Simulation summary

SnSrF₆ [R3̄]; hybrid DFT (HSE06); mean atomic volume: 13.7 Å^3/atom
AlAuTi [P6₃/mmc]; TPSS; mean atomic volume: 16.2 Å^3/atom
AlV₅ [Cmmm]; DFT (PBEsol); mean atomic volume: 13.3 Å^3/atom
ZrHf₄S₉Te [P3m1]; r2SCAN+D3(BJ); mean atomic volume: 23.2 Å^3/atom
InAgPdAu [Pmmm]; DFT (PBEsol); mean atomic volume: 16.9 Å^3/atom
ZnPdPtHf [I4̄m2]; AM05; mean atomic volume: 15.5 Å^3/atom
Cu₂Pt₂AsPS₄ [Cm]; vdW-DF-cx; mean atomic volume: 17.1 Å^3/atom
MoNa₃O₃F₃ [R3], -4.5% biaxial strain in the (0001) plane; DFT (PBEsol); mean atomic volume: 12.6 Å^3/atom [expt.: unstrained MoNa3O3F3 (R3): volume = 13.31 Å³/atom (diffraction)]
VTaB₄ [P6/mmm]; DFT (r2SCAN); mean atomic volume: 8.5 Å^3/atom
Ag₂Cs₄PAs [Amm2]; optB88-vdW; mean atomic volume: 35.5 Å^3/atom
AlMnF₅ [Immm], +2.4% biaxial strain in the (100) plane; DFT (r2SCAN); mean atomic volume: 12.6 Å^3/atom [expt.: unstrained AlMnF5 (Cmcm): volume = 12.03 Å³/atom (diffraction)]
Zn₂IrSr [R3m]; DFT (PBEsol); mean atomic volume: 21.6 Å^3/atom
ordered Ta₀.₅Nb₀.₅C [Pmmn]; DFT (r2SCAN); mean atomic volume: 11.2 Å^3/atom
Al₂RuRh [Fm3̄m]; DFT (PBEsol); mean atomic volume: 13.1 Å^3/atom
ordered ZnTe₀.₇₅Se₀.₂₅ [P4̄3m]; r2SCAN+D3(BJ)-ATM; mean atomic volume: 26.7 Å^3/atom
InGaAsSb [Pmn21]; PET-OMat-S (machine-learned potential); mean atomic volume: 29.7 Å^3/atom
β-W-type InNb₃, at 6 GPa; MS0; mean atomic volume: 17.8 Å^3/atom [expt.: InNb3 (Pm-3n) at ambient pressure: volume = 18.64 Å³/atom (diffraction)]
K2HgSiSe4 [I-42m], -2.4% uniaxial strain along [001]; vdW-DF2; mean atomic volume: 29.8 Å^3/atom
Ga₆P₃SbAs₂ [Cm]; PET-MAD-S 1.6 (machine-learned potential); mean atomic volume: 22.4 Å^3/atom
Sn₈AuAg [C222], -1% biaxial strain in the (100) plane; hybrid DFT (HSE06); mean atomic volume: 25.2 Å^3/atom
ordered Hf₀.₅Zr₀.₅O₂ [Pmn2₁]; MACE-MPA-0 (machine-learned potential); mean atomic volume: 10.4 Å^3/atom
VZr₃O [Pm3̄m]; DFT (r2SCAN); mean atomic volume: 17.4 Å^3/atom
Li₃RbCsBr₅ [Cm]; DFT (LDA); mean atomic volume: 27.3 Å^3/atom
SnCd₄Te₅ [I4/mmm]; HISS; mean atomic volume: 28.5 Å^3/atom